| Crystal | Symmetry | Case | Theory | Remark | Electron affinity [eV] | observed |
|---|---|---|---|---|---|---|
| SnGeSe4 | C2/m | sheet, 2 layers | LDA | - | 5.65 | - |
| Sc2OSSe | P63mc | (11-20) surface, 5.3 Å film | LDA | - | 3.82 | - |
| hafnium tin oxide (HfSnO<sub>4</sub>) | Cmmm | (100) slab, slab thickness = 10.2 Å | HSE06@PBE | - | 5.69 | - |
| SiO<sub>2</sub> (silicon(IV) oxide) | - | (001)-oriented film, thickness ~9 Å, S replacing the outermost O atoms | PBE | - | 4.13 | - |
| ordered GaP<sub>0.5</sub>As<sub>0.25</sub>Sb<sub>0.25</sub> (11-20) | R3m | slab thickness = 8.1 Å | PBE | - | 3.92 | - |
| InAl2PAs2 | Cm | (010) surface, 4.1 Å film | HSE06@PBE | - | 3.38 | - |
| ordered Ge<sub>0.25</sub>Si<sub>0.75</sub> (11-20) | R3m | H-capped slab of thickness 7.8 Å | PBE | - | 3.49 | - |
| NaZnSb (sodium zinc antimonide) | P4/nmm | (100) slab, slab thickness = 6.6 Å | r²SCAN | - | 3.38 | - |
| barium magnesium antimonide (BaMg<sub>2</sub>Sb<sub>2</sub>) | P-3m1 | (10-11) slab, slab thickness = 14.9 Å | LDA | - | 3.65 | - |
| 6R-plumbous iodide | R-3m | atomically thin sheet, 1L | PBE+D3(BJ) | - | 3.74 | - |
| MoSeTe | C2/m | atomically thin sheet, 2L | optB86b-vdW | - | 4.15 | - |
| ordered HfS<sub>0.5</sub>SeTe<sub>0.5</sub> | Pm | atomically thin sheet, 2L | r2SCAN+D3(BJ) | - | 4.86 | - |
| InS (indium(II) sulfide) | P6<sub>3</sub>/mmc | atomically thin sheet, 3L | PBE0@PBE | - | 4.24 | - |
| Pt<sub>3</sub>SSe<sub>5</sub> | - | atomically thin sheet | PBE | doubtful | 4.14 | - |
| theta-Al2O3 | C2/m | (100) surface, 11.6 Å film | HSE06 | - | 2.13 | Al2O3 (phase not stated): electron affinity = 1.92 eV |
| ordered Mg<sub>0.5</sub>Cd<sub>0.5</sub>Te (110) | I-42d | slab thickness = 9.1 Å | r²SCAN | - | 3.35 | - |
| ordered Mg<sub>0.5</sub>Zn<sub>0.5</sub>O (010) | Pmc2<sub>1</sub> | slab thickness = 11.4 Å | revPBE+D3(BJ) | - | 3.63 | - |
| 2H-molybdenum(IV) telluride | - | atomically thin sheet, 3L | PBEsol | - | 4.01 | MoTe2 (P63/mmc): electron affinity = 4.14 eV (film, 5.6 nm, UPS valence edge combined with the Tauc gap) |
| gallium aluminum sulfide (GaAlS<sub>3</sub>) | C2/m | (001) slab, slab thickness = 20.6 Å | HSE06@PBE | - | 4.89 | - |
| 2H-stannic sulfide | P-3m1 | atomically thin sheet, 2L | LDA | - | 5.55 | SnS2 (P-3m1): electron affinity = 4.2 eV |
| c-boron monophosphide (110) | - | slab thickness = 6.4 Å | revPBE | - | 4.93 | - |
| Al3NPSb | Cm | (010) surface, 5.4 Å film | r²SCAN | - | 4.53 | - |
| indium gallium selenide (InGaSe<sub>3</sub>) | R3m | atomically thin sheet, 1L | LDA | doubtful | 5.92 | - |
| ordered Hf<sub>0.5</sub>Ti<sub>0.5</sub>O<sub>2</sub> (010) | P2<sub>1</sub>2<sub>1</sub>2 | slab thickness = 10.1 Å | RPBE | - | 3.80 | - |